We ran DFT-PBEsol on ScNbGa<sub>2</sub> in P4/mmm and found that its volume is 16.8 Å³/atom. When Mn<sub>5</sub>Ni<sub>3</sub>O<sub>12</sub> in Im-3 is calculated with PBE+U, the volume is 9.7 Å³/atom. We ran DFT-PBEsol on TiSi<sub>2</sub>NbC<sub>4</sub> in P3m1 and found that its volume is 11.9 Å³/atom. When CoNi<sub>3</sub>GeSi<sub>3</sub> in Pm (+1.2% biaxial strain in the (001) plane) is calculated with MACE-MPA-0 (machine-learned potential), the volume is 12.5 Å³/atom. We ran DFT (r2SCAN) on InAgSi<sub>2</sub>O<sub>6</sub> in I-42m (at 4 GPa) and found that its volume is 9.0 Å³/atom. We ran DFT (r2SCAN) on CoPd3GeSi3 in Pm (at 8 GPa) and found that its volume is 13.7 Å³/atom. We ran optB88-vdW on Li<sub>3</sub>Al<sub>2</sub> in R-3m and found that its volume is 16.2 Å³/atom. We ran SevenNet-0 (machine-learned potential) on Li<sub>2</sub>AgF<sub>6</sub> in P4<sub>2</sub>/mnm and found that its volume is 11.8 Å³/atom. When InAg<sub>7</sub>O<sub>4</sub> in C2/m is calculated with PET-OMAD-S (machine-learned potential), the volume is 17.3 Å³/atom. We ran MACE-MPA-0 (machine-learned potential) on BiTaSe<sub>4</sub> in Cmmm and found that its volume is 28.4 Å³/atom. We ran PET-OMat-S (machine-learned potential) on Al<sub>3</sub>AsSb<sub>2</sub> in P-4m2 (+1.5% uniaxial strain along [001]) and found that its volume is 28.0 Å³/atom. When TaVN<sub>2</sub> in P3m1 is calculated with DFT (r2SCAN), the volume is 11.4 Å³/atom. We ran SevenNet-0 (machine-learned potential) on TiTaW2Mo4 in R-3m (+1% biaxial strain in the (0001) plane) and found that its volume is 16.3 Å³/atom. We ran PET-OMat-S (machine-learned potential) on ordered Hf<sub>0.5</sub>Zr<sub>0.5</sub>C in Fd-3m and found that its volume is 12.8 Å³/atom. When BaMgC2O6 in R-3m is calculated with DFT-PBE, the volume is 12.6 Å³/atom. In experiments on it, the volume is 12.21 Å³/atom (diffraction). When Ni<sub>4</sub>AgCuSn<sub>2</sub> in P4/mmm is calculated with DFT-PBE, the volume is 14.2 Å³/atom. We ran DFT-PBE on Y<sub>2</sub>GaAsN<sub>4</sub> in P3m1 (at 3 GPa) and found that its volume is 15.3 Å³/atom. We ran PBE+U on CoVF<sub>5</sub> in C2/c and found that its volume is 13.3 Å³/atom. When PtCoNi<sub>2</sub>Ge<sub>2</sub>Si<sub>2</sub> in Pm (-1% biaxial strain in the (010) plane) is calculated with DFT-PBE, the volume is 13.6 Å³/atom. We ran DFT-PBEsol on Ni<sub>3</sub>Sn<sub>2</sub>Sb<sub>2</sub> in C2/m (-2% biaxial strain in the (100) plane) and found that its volume is 17.5 Å³/atom. We ran PET-OMat-S (machine-learned potential) on HfMoP2 in Imm2 (-3.6% uniaxial strain along [100]) and found that its volume is 16.0 Å³/atom. When AuBi3 in P4/mmm (at 4 GPa) is calculated with SevenNet-0 (machine-learned potential), the volume is 30.1 Å³/atom. We ran MACE-MPA-0 (machine-learned potential) on BaSrHfTaO<sub>6</sub> in F-43m and found that its volume is 14.2 Å³/atom. We ran DFT-PBEsol on Ni<sub>3</sub>Sb<sub>2</sub>PBr in C2 (+2.25% uniaxial strain along [100]) and found that its volume is 17.3 Å³/atom.